Simulation summary

According to LDA, HfNbAlC (P-3m1, No. 164) (cell parameters taken from TiNbAlC) has an average DOS within approximately ±0.2 eV of the Fermi level of 0.333 states/eV per atom.
At the rev-vdW-DF2 level, CdCl2 (R-3m) shows a calculated VBM–CBM gap of 3.26 eV. In the lab, it shows a band gap of 6.4 eV (single crystal, near-normal-incidence reflectance).
At the r2SCAN level, MnFeCoNi5 (P4/mmm) (on the lattice of MnFePtNi5) shows a maximum site-projected spin moment of 3.614 μB.
At the PBE level, ordered Cd0.75Zn0.25 (Pm-3m, No. 221) shows a mean atomic volume of 21.0 Å3/atom.
At the PBEsol level, NaAgClBr (R3m) (+1.5% biaxial strain in the (0001) plane) shows a lattice parameter a of 4.117 Å, a c lattice constant of 18.75 Å, a crystallographic density D_x of 4.456 g/cm^3, a nearest-neighbor distance averaged over all atoms of 2.802 Å, a shortest Na–neighbor distance in the first coordination shell of 2.800 Å and a maximum first-shell bond length around sodium of 2.981 Å.
At the r2SCAN level, BaSrZrSnO6 (P42/mmc, No. 131) shows a crystallographic density D_x of 6.240 g/cm^3, a nearest-neighbor distance averaged over all atoms of 2.228 Å, a lattice parameter a of 5.848 Å and a c lattice constant of 8.263 Å.
According to PBE+D3(BJ), ScB5P6 (Amm2, No. 38) has an average DOS within approximately ±0.4 eV of the Fermi level of 0.236 states/eV per atom.
At the PET-OMat-S (machine-learned potential) level, KLaTi2O6 (I-42m) (+3% biaxial strain in the (001) plane, other dimensions held) shows an E_strain of 24.48 meV atom⁻¹ and an average in-plane normal stress (+ tensile, − compressive) of 9.985 GPa.
At the PBE level, a 2D sheet of Ga2S3 shows an electron affinity χ of 5.96 eV.
According to optB88-vdW, WReSe4 (Pm, No. 6) has an average DOS within approximately ±0.4 eV of the Fermi level of 0.354 states/eV per atom.
At the PBE level, LaPd5 (P6/mmm, No. 191) shows an average DOS within approximately ±0.2 eV of the Fermi level of 0.830 states/eV per atom.
According to HSE06@PBE, Ba2YGaTe5 (Cmc21, No. 36) (uniaxial strain ∥ [001]: -1.2%) has a calculated minimum direct band gap of 0.903 eV. As measured, unstrained Ba2YGaTe5 (Cmc21) has a band gap of 1.08 eV (powder, diffuse reflectance).
According to PBEsol, ScInAl2S6 (R3, No. 146) has a calculated minimum direct band gap of 2.084 eV.
At the r2SCAN level, HfZrTiN3 (P3m1, No. 156) (biaxial ε_∥ = +1.2%, (0001) plane) shows a mean atomic volume of 11.2 Å3/atom.
According to PBE, Hg3SSeTe (P3m1, No. 156) has a bulk modulus B_0 of 40 GPa.
At the PBEsol level, InAlN2 (Pmn21) (remark: doubtful) shows a mean electronic dielectric constant ε_∞ of 6.273 and an isotropically averaged refractive index n(λ → ∞) of 2.505.
According to PET-OMat-S (machine-learned potential), A15 Zr3Au (Pm-3n, No. 223) (biaxial ε_∥ = -1%, (110) plane) has an E_strain of 2.535 meV atom⁻¹ and an average in-plane normal stress (+ tensile, − compressive) of -1.930 GPa.
At the rev-vdW-DF2 level, gamma-TiCu (pressure: 4 GPa) shows an average DOS within approximately ±0.2 eV of the Fermi level of 0.601 states/eV per atom and an average v_F of 3.821 10⁵ m/s.
At the PW91 level, TaMoS4 (P-6m2) (+3% biaxial strain in the (0001) plane) shows an average DOS within approximately ±0.2 eV of the Fermi level of 0.409 states/eV per atom.
At the HSE06@PBE level, tetragonal KNbO3 shows a calculated VBM–CBM gap of 3.49 eV.
At the RPBE level, Nb3AlC2 (P63/mmc, No. 194) (remark: doubtful: it includes the strain energy of another functional's geometry) shows a ΔH_f of -0.61 eV/atom.
At the PET-OMat-S+D3(BJ) (machine-learned potential) level, Sc2AlN3 (I4/mmm, No. 139) (biaxial ε_∥ = +1.2%, (110) plane) shows a mean atomic volume of 10.6 Å3/atom.
According to r2SCAN, Th3Al2 (P4/mbm, No. 127) (biaxially strained by +3% in the (001) plane, cell otherwise fixed) has an average DOS within approximately ±0.2 eV of the Fermi level of 1.156 states/eV per atom, an E_strain of 25.09 meV atom⁻¹ and an average in-plane normal stress (+ tensile, − compressive) of 4.540 GPa.
At the rev-vdW-DF2 level, NbSbBr (P3m1, No. 156) shows a ΔH_f of -0.37 eV/atom.
According to PBEsol, SrTiO3 (Amm2, No. 38) (biaxial ε_∥ = +2%, (010) plane) has a calculated minimum direct band gap of 2.222 eV. Experiment gives unstrained SrTiO3 (perovskite, Pm-3m) a smallest direct gap of 3.75 eV (ellipsometry).
According to WC, PtNiGe2 (Pmc21, No. 26) (biaxially strained by -2.4% in the (001) plane, cell otherwise fixed) has a calculated VBM–CBM gap of 0.00 eV.
According to PBE, MnGeO4 (Cmmm, No. 65) (remark: not the ground state) has a ΔH_f of -1.63 eV/atom.
According to LDA, ScTaO4 (P21, No. 4) (biaxial ε_∥ = +1.5%, (100) plane) has a mean atomic volume of 10.7 Å3/atom.
According to optB88-vdW, Y3InGa2N6 (P3m1) has a reciprocal of the direction-averaged inverse hole effective mass of 0.660 m0.
At the SevenNet-0 (machine-learned potential) level, Nb2GeO6 (P-3m1) shows a lowest zone-center optical phonon frequency (negative if imaginary) of -210.9 1/cm.
According to PBEsol, Hf2W2NbN5 (Cm, No. 8) has a mean atomic volume of 10.7 Å3/atom.
At the PBEsol level, WCu2Al (Fm-3m, No. 225) shows a crystallographic density D_x of 10.56 g/cm^3, a nearest-neighbor distance averaged over all atoms of 2.584 Å, a lattice parameter a of 5.967 Å and a Cu-site bond length averaged over the 8 nearest neighbours of 2.584 Å.